tetragonal AsTeU (P4/nmm) by PBEsol => D(E) averaged from about 0.4 eV below to about 0.4 eV above EF 2.194 states/eV per atom, spin polarisation in the vicinity of the Fermi level 83.30 %, largest atomic spin magnetic moment 2.046 Bohr magnetons [measured: AsTeU (I4/mmm): ordered moment = 1.59 μB (for U, at liquid helium temperature, by neutron diffraction)]
tetragonal AsCuZr4 (P4/mcc) by r²SCAN+SOC => D(E) averaged from about 0.4 eV below to about 0.4 eV above EF 0.835 states/eV per atom
tetragonal AuMoTi2 (P4/mmm), neutral molybdenum antisite on the titanium site (Mo_Ti), cell size N_atoms = 32 by HISS => D(E) averaged from about 0.4 eV below to about 0.4 eV above EF 0.556 states/eV per atom
AgCu2I4 (P-42m), Zn substituting for Cu, 1 in 8 by PBEsol => D(E) averaged from about 0.4 eV below to about 0.4 eV above EF 0.626 states/eV per atom
tetragonal Co2MoNi (I-4m2), substitutional iron on the molybdenum site (Fe_Mo), 1/9 substitution by PBEsol => D(E) averaged from about 0.4 eV below to about 0.4 eV above EF 1.094 states/eV per atom, spin polarisation in the vicinity of the Fermi level -27.64 %, M_tot per cell 17.16 Bohr magnetons, largest atomic spin magnetic moment 2.740 Bohr magnetons
tetragonal MgSc2Zn (P4mm), substitutional aluminum on the zinc site (Al_Zn), 1/8 substitution by r2SCAN => D(E) averaged from about 0.4 eV below to about 0.4 eV above EF 0.866 states/eV per atom
tetragonal Co2IrNi (P4/mmm) by OFR2 => D(E) averaged from about 0.4 eV below to about 0.4 eV above EF 1.171 states/eV per atom, spin polarisation in the vicinity of the Fermi level -23.32 %, largest atomic spin magnetic moment 1.795 Bohr magnetons
monoclinic PdTa2Te6 (C2/m), neutral tantalum vacancy (V_Ta), cell size N_atoms = 27 by HSE12s => D(E) averaged from about 0.4 eV below to about 0.4 eV above EF 0.311 states/eV per atom